We ran HSE12s on trigonal Cd2Mg4S3Se3 [P3m1] and found that its computed band gap is 2.57 eV.
When unstrained BaAl2O4 (P63) is measured, the band gap is 5.8 eV (approximate). We ran vdW-DF-cx on BaAl2O4 [P6322] (+1.2% biaxial strain in the (0001) plane) and found that its computed band gap is 4.01 eV.
We ran DFT-r2SCAN on hexagonal KCdCO3H [P-6m2] and found that its computed band gap is 1.97 eV.
As measured, NiMoO4 (P2/c) has a band gap of 1.7 eV (polycrystal, 295 K, optical reflectance edge). When wolframite-type NiMoO4 [P2/c] is calculated with DFT-HSE06, the computed band gap is 2.81 eV.
We ran DFT-PBEsol on Ga2AlB2P5 [R3m] (-1% uniaxial strain along [0001]) and found that its computed band gap is 0.51 eV.
When GaAlAsSb [Pmc21] is calculated with N12-SX, the computed band gap is 0.91 eV.
When trigonal CrMoCN [P3m1] ((0001) in-plane biaxial strain of -1%) is calculated with DFT-PBEsol, the computed band gap is 0.00 eV.
We ran DFT (LDA) on rhombohedral La3Pt7Pd2 [R-3m] and found that its computed band gap is 0.00 eV.
When rhombohedral CaZrPI [R3m] is calculated with DFT-HSE06, the computed band gap is 0.00 eV.
We ran DFT-HSE06 on monoclinic Na4GaCl5 [C2/m] ((001) in-plane biaxial strain of +2%) and found that its computed band gap is 4.74 eV.
When trigonal TiP2O6F2 [P-3m1] is calculated with HSE06+D3, the computed band gap is 4.13 eV.
Experimentally, unstrained TeO2 (Pbca) has an optical gap of 3.7 eV (optical absorption). We ran DD-r²SCANH on tellurite (TeO2) (+0.8% [001] uniaxial strain) and found that its computed band gap is 4.11 eV.